Computed values

According to HSE06, orthorhombic strontium tin oxide in Pnma, #62 (carriers: holes) has a smallest eigenvalue of the HSE06 hole effective mass tensor of 1.89 mₑ, a HSE06 hole effective mass along the heaviest direction of 2.22 mₑ, a hole density-of-states effective mass (HSE06) of 3.61 mₑ, an assured DOS mass md* for holes from HSE06 of 2.49 mₑ, a valence band complexity factor Nv*K* from HSE06 of 2.4 and an assured hole complexity factor calculated with the HSE06 hybrid functional of 1.6. According to r2SCAN, Mg2N2Ra in I4/mcm, #140 has an average volume per atom of 19 A^3/atom. According to PBE0, BaSiN2 in C2/c has an electronic band gap at the PBE0 level of 4.05 eV. In the lab, BaSiN2 (Cmce) shows a band gap of 4.1 eV (powder, diffuse reflectance). At the r2SCAN level, MgO10P2Ti2 in P-1, #2 shows an average volume per atom of 11 A^3/atom. According to r2SCAN, Ca2Rh3Sb in R-3m, #166 has a net magnetization of 0.0 μ_B/atom. At the r2SCAN level, Sc3TlN in Pm-3m shows an electrical resistivity due to phonon scattering at 300 K in the direction of highest conductivity, calculated with r²SCAN of 22.22 μΩ·cm, a resistivity anisotropy ρ_max/ρ_min (r2SCAN) of 1, a Ziman resistivity ρe-ph at T = 77 K (r²SCAN) of 1.74 μΩ·cm, a temperature coefficient of the phonon-limited resistivity at 300 K in r2SCAN of 0.42 % per K, a Drude momentum relaxation time at T = 300 K calculated with r²SCAN of 25.6 fs and a Drude plasma frequency calculated with r2SCAN of 2.93 eV. According to r2SCAN, KPt2Si2 in I4/mmm, #139 has an average volume per atom of 19 A^3/atom. According to r2SCAN, B2MoTiV in Pmc21, #26 has an ω_log (r2SCAN) of 37.3 meV and a λ⟨ω²⟩ (r2SCAN) of 297 meV². According to r2SCAN, Mo2O6Sr in Fm-3m, #225 has a net magnetization of 0.0 μ_B/atom. At the r2SCAN level, Sc3BBi in Pm-3m shows a net magnetization of 0.0 μ_B/atom. According to r2SCAN, In2S6Zn3 in P2/m, #10 has a high-frequency dielectric constant of 5.59, a lowest zone-center optical phonon frequency of 27 1/cm and a top of the phonon spectrum at Γ with the LO–TO correction applied of 375 1/cm. At the PBEsol, harmonic level, CaN2Zr in R-3m, #166 shows a lowest zone-centre optic phonon wavenumber calculated with PBEsol (negative when imaginary) of 146 1/cm, a highest Γ-point phonon frequency without LO-TO splitting (PBEsol) of 603 1/cm, a PBEsol-calculated frequency of the lowest-lying cell-doubling phonon (negative for an unstable mode) of 89 1/cm, a PBEsol frequency of the most unstable phonon mode (negative, or 0 if no mode is unstable) of 0 1/cm, a highest phonon frequency calculated with PBEsol of 615 1/cm and an average phonon wavenumber in GGA-PBEsol of 333 1/cm. According to r2SCAN, 3R-indium zinc sulfide has an electron effective mass for density of states calculations of 0.17 mₑ, an electron effective mass in the lightest direction of 0.16 mₑ, a m*e along the heaviest axis of 0.19 mₑ, an energy separation to the next conduction band at the CBM of 1.55 eV, a valence-band density-of-states effective mass in r2SCAN of 2.43 mₑ and a minimum eigenvalue of the hole effective-mass tensor of 0.56 mₑ. At the HSE06 level, InO8RbW2 in P-3m1, #164 shows a low-frequency dielectric constant of 6. At the r2SCAN level, Cs4K2O6 in Amm2, #38 shows a formation energy per atom of -1.1 eV/atom. At the r2SCAN level, BaBe2Si2 in I4/mmm, #139 shows a net magnetization of 0.0 μ_B/atom.